Computed values

According to r2SCAN, Li₂O₉Si₄ (space group P1̄) has a calculated density of 2.43 g/cm^3, a ΔE vs. competing phases of 25 meV atom⁻¹ and an atomization energy per atom of 6.04 eV/atom. Measurements on Fe3Si (Fm-3m) find a volume of 11.24 Å³/atom (diffraction). At the r2SCAN level, Fe3Si (space group Pm-3n) shows a mean atomic volume of 11.7 Å^3/atom. At the PBEsol level, B₄C₄Ta₄V₃ (space group Immm) shows a B_0 of 321 GPa. At the an estimate of Ce³⁺'s light (r2SCAN+U ΔSCF and a learned potential's force constants) level, Gd₂O₅Si (space group P2₁/c) shows a predicted Stokes shift ΔS of the Ce³⁺ activator of 0.17 eV and an estimated PL linewidth of each Ce(III) doublet component at T = 300 K of 167 meV. At the r2SCAN level, Al₄BaIrSi₂ (space group P4/mmm) shows a calculated band gap E_g of 0.00 eV. According to HSE06, F₇HfTl (space group P2₁) has a calculated lowest direct bandgap of 5.33 eV. At the r2SCAN level, inverse spinel In₂MgO₄ (space group Imma) shows a magnetic moment of 0.00 μB/atom. At the r2SCAN+rVV10 level, Mg₄Pd₅Sb₄ (space group R3m) shows a B_0 of 100 GPa.